First-principles data

LDA run on TaRu3O8 (No. 12), under 5 GPa finished: mean atomic volume = 10.3 A^3/atom
PBEsol run on Ga5Al3N4As4 (R3m) finished: mean atomic volume = 16.4 A^3/atom
HSE06 run on Hf3Mn3Ru4Ir2 (No. 123) finished: mean atomic volume = 15.5 A^3/atom
PBEsol run on Zn2SnPbW2O12 (No. 147) finished: mean atomic volume = 11.6 A^3/atom
PBEsol run on Ga2Al2B3Sb7 (No. 160) finished: mean atomic volume = 24.0 A^3/atom
PBEsol run on FePd2PtNi4 (No. 6) (remark: doubtful: it relaxed to a cell whose proportions differ from the given one's by over 8%) finished: mean atomic volume = 12.3 A^3/atom
MACE-MPA-0 (machine-learned potential) run on Fe4Pt3 (No. 139) finished: mean atomic volume = 13.8 A^3/atom
PBEsol run on Sc3CAs (No. 63) finished: mean atomic volume = 16.8 A^3/atom
MS-B86bl run on TiAl3-type Pd3In (I4/mmm), -3% biaxial strain in the (001) plane finished: mean atomic volume = 15.7 A^3/atom
PET-OMAD-S+D3(BJ) (machine-learned potential) run on GeIBr2 (No. 12) finished: mean atomic volume = 33.9 A^3/atom
r2SCAN run on Sc2ZnSb4 (No. 115), -0.8% equibiaxial strain in (001) finished: mean atomic volume = 24.2 A^3/atom
PBEsol run on NaLi3O4 (No. 2), P-1 chemical order, 44% hetero-pairs (remark: doubtful: the cells may differ in a second way, such as a distortion that only some of them made, so their differences needn't come from the stated change) finished: mean atomic volume = 10.1 A^3/atom
TM run on MgLa2SiO6 (No. 148) finished: mean atomic volume = 11.0 A^3/atom
HSE06 run on PuIr3B2 (No. 191), +2.4% equibiaxial strain in (0001) finished: mean atomic volume = 13.8 A^3/atom
PET-MAD-S 1.6+D3(BJ) (machine-learned potential) run on C6H4ClN3 (P-1) finished: mean atomic volume = 10.7 A^3/atom [experimental value: volume 10.63 Å³/atom (100 K, diffraction)]
LDA run on Y3Mg4Al2 (No. 12) finished: mean atomic volume = 22.9 A^3/atom
r2SCAN run on Hg2Be3Se3Te2 (No. 8), uniaxially strained by -2% along [010] finished: mean atomic volume = 23.5 A^3/atom
PBEsol run on Cr2ZnN (No. 194) finished: mean atomic volume = 10.5 A^3/atom
PBEsol run on BaMgIn3 (No. 119) finished: mean atomic volume = 28.3 A^3/atom
HSE06 run on Cs2H2Te (No. 15) finished: mean atomic volume = 36.0 A^3/atom
PET-OMAD-S (machine-learned potential) run on Ga2Al5P4Bi3 (R3m) finished: mean atomic volume = 24.7 A^3/atom
vdW-DF-cx run on Sc2Co2Al (No. 71) finished: mean atomic volume = 15.4 A^3/atom
MACE-MPA-0 (machine-learned potential) run on Al8C2S7O (No. 8), +0.75% equibiaxial strain in (010) finished: mean atomic volume = 19.2 A^3/atom
EAM (force field) run on WCo3Al2 (P4/mmm) (remark: doubtful: it relaxed to a cell whose proportions differ from the given one's by over 8%) finished: mean atomic volume = 13.9 A^3/atom